Simulation summary

Task: estimate the PBEsol result for Ba$_2$SrSnO (P4/mmm).
Answer: formation energy -1.47 eV per atom

Q: What does Stillinger-Weber (force field) give for Cd$_2$HgSSe$_2$ (Cmc2$_1$)?
A: The shear modulus (Hill average) is 29.14 GPa, the Young's modulus (Hill average) is 74.61 GPa, the Poisson's ratio (Hill average) is 0.280, the longitudinal speed of sound in a polycrystal is 3.877 km/s, the transverse speed of sound in a polycrystal is 2.142 km/s and the elastic Debye temperature is 237.4 K.

Q: What does r2SCAN give for tin substituting for aluminum in ordered In$_{0.5}$Ga$_{0.25}$Al$_{0.25}$As (R3m) (substituted fraction x = 1/4) (remark: doubtful)?
A: The substitution energy is 1.52 eV.

Q: What does PBEsol give for Mg$_2$Au$_3$Ag$_4$ (C2/m)?
A: The density of states within about 0.2 eV of the Fermi level is 0.239 states/eV per atom, the shear modulus (Hill average) is 39.51 GPa, the Young's modulus (Hill average) is 106.4 GPa, the Poisson's ratio (Hill average) is 0.347, the longitudinal speed of sound in a polycrystal is 3.793 km/s and the transverse speed of sound in a polycrystal is 1.838 km/s.

Q: What does PBEsol give for Mo$_3$Zn$_2$N (P4$_1$32)?
A: The longitudinal speed of sound in a polycrystal is 6.493 km/s, the transverse speed of sound in a polycrystal is 3.455 km/s and the elastic Debye temperature is 492.4 K.

Q: What does HISS give for Mg$_5$Pt$_3$(101) surface (I4/mcm) (thickness t = 11.7 Å) (remark: doubtful)?
A: The density of states within about 0.2 eV of the Fermi level is 0.345 states/eV per atom.

Q: What does HSE06+BSE give for Ruddlesden-Popper Ba2SnO4 (I4/mmm)?
A: The refractive index at 589 nm with excitons is 2.111.

Task: estimate the LDA result for MnP-type FeAs (Pnma) (remark: not the ground state).
Answer: density of states within about 0.2 eV of the Fermi level 0.819 states/eV per atom, spin polarisation near the Fermi level -64.66 % and largest spin moment on one atom 0.554 μB
Measurements on it find an ordered moment of 0.5 μB (orthorhombic MnP-type, powder, for Fe, 12 K, neutron diffraction).

Q: What does MACE-MPA-0 (machine-learned potential) give for a neutral S vacancy (next to 1 Cd and 3 Zn) in Cd3Zn5S2Te6 (Cm) (32-atom cell, from the pure elements)?
A: The formation energy is 2.52 eV.

Task: estimate the PBEsol result for a neutral missing gold atom (10-fold site) in Au$_7$GaSn$_2$Sb$_2$ (I4/mmm) (24-atom supercell, referenced to the pure elements).
Answer: formation energy 0.18 eV

Q: What does r2SCAN give for ZrNbCAs (P-3m1)?
A: The theoretical band gap is 0.00 eV.

Q: What does PET-OMat-S (machine-learned potential) give for Ru$_3$RhAl$_4$ (Fmmm)?
A: The volume is 13.5 Å³ per atom.